Simulation summary

Task: estimate the rev-vdW-DF2 result for FeCl2F6 [R-3, no. 148] (under 6 GPa).
Answer: net moment 0.22 μB per atom

Q: What does r²SCAN give for intermetallic Cd4MnPd5 [P4/mmm, no. 123] (remark: not the ground state)?
A: The net moment is 0.45 μB per atom.

Q: What does PBEsol give for the uranium bismuth nitride U2BiN2 [I4/mmm, no. 139] (+2.4% equibiaxial strain in (001), other strain components zero)?
A: The net moment is 0.60 μB per atom.

Q: What does HSE06 give for intermetallic Rh5PtNi4 [P3m1, no. 156] (-3.6% [0001] uniaxial strain) (remark: doubtful: the cells may be in different spin or electronic states, so their differences needn't come from the stated change)?
A: The net moment is 1.03 μB per atom.

Q: What does PBEsol give for intermetallic Hf4V5 [I4/mmm, no. 139]?
A: The net moment is 0.05 μB per atom.

Q: What does MS2 give for intermetallic Fe2Mo [P6_3/mmc, no. 194] ((11-20)-plane biaxial strain: +0.75%)?
A: The net moment is 0.67 μB per atom.

Experiment gives MnCoGe (P63/mmc) a saturation moment per atom of 0.9267 μB (hexagonal Ni2In-type, literature measurement).
Q: What does r²SCAN give for the manganese cobalt germanide MnCoGe [P6_3/mmc, no. 194]?
A: The net moment is 1.44 μB per atom.

Experimentally, unstrained FeCo2Ge (full-Heusler, Fm-3m) has a saturation moment per atom of 1.425 μB.
Task: estimate the r²SCAN result for Heusler FeCo2Ge [Fm-3m, no. 225] ((110)-plane biaxial strain: -3%).
Answer: net moment 1.50 μB per atom